DFT results

PBEsol gives ferberite (iron tungstate) (+2% uniaxial strain along [001]) a mean atomic volume of 10.9 Å³ per atom. Experiment gives unstrained FeWO4 (P2/c) a volume of 11.25 Å³/atom (diffraction).
MEAM (force field) predicts that Ni3Cu4 [C2/m] has a Voigt–Reuss–Hill shear modulus of 67.69 GPa, a Young's modulus E in the Hill approximation of 178.2 GPa, a Poisson's ratio (Voigt–Reuss–Hill average) of 0.316, a polycrystalline longitudinal elastic wave velocity v_l of 5.308 km s⁻¹, a transverse acoustic velocity v_T in polycrystalline form of 2.751 km s⁻¹ and an elastic Debye temperature θ_D of 407.2 K.
PBEsol predicts that HgSO4 (mercuric sulfate) [Pmn21] has a mean atomic volume of 12.8 Å³ per atom. Experiment gives HgSO4 (Pmn21) a volume of 12.65 Å³/atom (diffraction).
PBE predicts that TiWAg2S4 [P3m1] (at 1 GPa) has a magnetization M of 0.05 Bohr magnetons per atom.
GFN1-xTB (tight binding) predicts that AgI (silver iodide) [F-43m] (-3% biaxial strain in the (001) plane) has a calculated minimum direct band gap of 2.603 eV. As measured, unstrained AgI (zincblende, F-43m) has a band gap of 2.8 eV.
r²SCAN gives YGa2 [P6/mmm] a N(E) within ~0.2 eV of E_F of 0.354 states/eV per atom and an average band velocity magnitude at E_F of 6.870 10⁵ m/s.
PBE predicts that PtNi3 [Cmmm] (+3% shear strain between [010] and [100]) has a magnetization M of 0.57 Bohr magnetons per atom. Experimentally, unstrained Ni0.75Pt0.25 (alloy) has a saturation moment per atom of 0.44 μB.
HSE06 gives ZrSnS3Se [P3m1] (-1.2% biaxial strain in the (0001) plane) a calculated minimum direct band gap of 2.013 eV.
PBE gives NaNbO3 [R3c] a calculated energy gap of 2.83 eV. In experiments on NaNbO3 (Pbcm), the band gap is 3.4 eV (photoconductivity).
MEAM (force field) predicts that AlN [F-43m] (-1.6% biaxial strain in the (110) plane) has an E_strained − E_unstrained of 5.131 meV/atom and a mean in-plane stress σ_∥ (positive = tensile) of -4.310 GPa.
HSE06@PBE gives Na2ClBr [P4/mmm] a calculated minimum direct band gap of 4.445 eV.
LDA+U predicts that PbVO3 [P4mm] (spins ferromagnetic) has a mean atomic volume of 12.7 Å³ per atom. Experimentally, PbVO3 (P4mm) has a volume of 13.45 Å³/atom (90 K, diffraction).